| Crystal | Space group | Method | Formation energy per atom [eV/atom] | observed |
|---|---|---|---|---|
| WCo2P3 (tungsten cobalt phosphide) | P-6m2, No. 187 | r²SCAN | -0.5 | - |
| Th2TcN3 (thorium technetium nitride) | Immm, No. 71 | r²SCAN | -1.5 | - |
| CsCl-type TcTi | - | r²SCAN | -0.5 | - |
| PtSbS | P213 | r²SCAN+rVV10 | -0.5 | - |
| intermetallic NaPb3Bi | I4mm, No. 107 | r²SCAN | -0.1 | - |
| CaNiGe (calcium nickel germanide) | Pnma, No. 62 | r²SCAN | -0.5 | - |
| Pd3In | Pm-3m | r²SCAN | -0.5 | Pd3In (I4/mmm): formation enthalpy = -212.6 kJ/mol (powder, 320 K, liquid-tin solution calorimetry) |
| HgGa2Se2 | P-6m2 | r²SCAN+rVV10 | -0.5 | - |